First-principles data

| compound | symmetry | case | functional | volume [A^3/atom] | lab value |
|---|---|---|---|---|---|
| tetragonal NaCd2GaSe4 (sodium cadmium gallium selenide) | I-4 | - | r2SCAN | 27.9 | - |
| monoclinic RbKP2F8 | C2 | - | BEEF-vdW | 18.8 | - |
| cubic ZrMnCoGe (zirconium manganese cobalt germanide) | F-43m | - | PBEsol | 13.3 | - |
| SnGe | P-6m2 | - | GFN1-xTB (tight binding) | 28.3 | - |
| tetragonal Cs2RbTlCl4 (cesium rubidium thallium chloride) | I4/mmm | - | r2SCAN+D3(BJ)-ATM | 38.3 | - |
| trigonal KLiCdTe2 (potassium lithium cadmium telluride) | P3m1 | - | TM | 31.0 | - |
| tetragonal Mg2ZnO3 (magnesium zinc oxide) | I4/mmm | -1.6% uniaxial strain parallel to [001] | TM | 9.4 | - |
| rhombohedral MgHg2ZnSe4 (magnesium mercury zinc selenide) | R3m | +0.8% uniaxial strain parallel to [0001] | LDA | 26.0 | - |
| HgZn4Te5 | R3m | +3% uniaxial strain along [1-100] | r2SCAN+D4 | 29.9 | - |
| rhombohedral Nb2CSe2 | R-3m | - | SCAN+rVV10 | 17.5 | - |
| rhombohedral MgPb3SnS5 (magnesium lead tin sulfide) | R3m | -3.6% uniaxial strain parallel to [0001] | r2SCAN+SOC | 24.0 | - |
| monoclinic Zr2InAs (zirconium indium arsenide) | Cm | - | LDA | 21.3 | - |
| orthorhombic W2Al2SO7 | Imm2 | - | AM05 | 11.1 | - |
| Al4PtNi | P2/m | - | PBEsol | 14.1 | - |
| orthorhombic CsRbPb2I6 (cesium rubidium lead iodide) | Pmn21 | - | PBEsol | 42.8 | - |
| tetragonal LaW2SiGeC | P4mm | - | PET-OMAD-S (machine-learned potential) | 16.4 | - |
| trigonal In2GaN3 (indium gallium nitride) | P-3m1 | +0.75% uniaxial strain parallel to [0001] | LDA | 11.2 | - |
| B2 FeSi | - | - | TPSS | 10.2 | - |
| γ-GaSe | R3m | - | vdW-DF-C09 | 24.4 | GaSe (P63/mmc): volume 24.24 Å³/atom (diffraction) |
| hexagonal La-Ag-Cu-In compound LaAgCuIn3 | P-6m2 | - | LDA | 21.5 | - |
| cristobalite-type AlPO4 | I-4 | - | PBEsol | 15.8 | AlPO4 (P3121): volume 12.86 Å³/atom (diffraction) |
| tetragonal RbCsMgBrCl3 | I4mm | +2% (001) biaxial strain | SCAN+rVV10 | 31.2 | - |
| monoclinic Cu2CdSiTe3S | Cm | - | HSE06 | 25.8 | - |
| AuPd | I41/amd | - | LAK | 17.7 | - |